First-principles data

Task: estimate the r²SCAN+D3(BJ) result for ReSTe in R3m (+1% equibiaxial strain in (0001)).
Answer: volume 20.8 Å³ per atom
Experiment gives unstrained ReSTe (F-43m) a volume of 21.19 Å³/atom (diffraction).

Task: estimate the DFT (PBE) result for anti-Ruddlesden-Popper Ca4Sb2O in I4/mmm (remark: doubtful).
Answer: static dielectric constant 35.8

Q: What does BLYP give for gamma′-Fe3PdN (+2.4% equibiaxial strain in (001))?
A: The volume is 12.4 Å³ per atom.

Task: estimate the PET-OMat-S (machine-learned potential) result for AuPdSn2 in P3m1.
Answer: shear modulus (Hill average) 14.62 GPa, Young's modulus (Hill average) 41.29 GPa, elastic constant C11 85.98 GPa, elastic constant C12 75.22 GPa, elastic constant C13 67.33 GPa and elastic constant C33 124.1 GPa

Q: What does SevenNet-0 (machine-learned potential) give for InGa3As3Sb in Amm2?
A: The shear modulus (Hill average) is 20.07 GPa, the Young's modulus (Hill average) is 52.81 GPa, the Poisson's ratio (Hill average) is 0.316, the Vickers hardness (empirical estimate) is 3.031 GPa, the longitudinal speed of sound in a polycrystal is 3.783 km/s and the transverse speed of sound in a polycrystal is 1.963 km/s.

Q: What does r²SCAN+rVV10 give for TiMoS2Te2 in P-6m2 (+0.75% equibiaxial strain in (0001))?
A: The density of states within about 0.2 eV of the Fermi level is 0.593 states/eV per atom, the spin polarisation near the Fermi level is 44.07 % and the largest spin moment on one atom is 0.227 μB.

Task: estimate the MACE-MPA-0 (machine-learned potential) result for Mn2Al2PbSi in P4mm (remark: without LO-TO splitting).
Answer: highest zone-center phonon frequency 302 cm⁻¹

Task: estimate the PBE+D3(BJ) result for Sn5S3Se7 in Cm.
Answer: lattice constant a 22.96 Å, lattice constant b 3.792 Å, lattice constant c 8.877 Å, density 5.567 g/cm³, mean distance to the nearest neighbour 2.655 Å and β of the conventional cell 106.5 °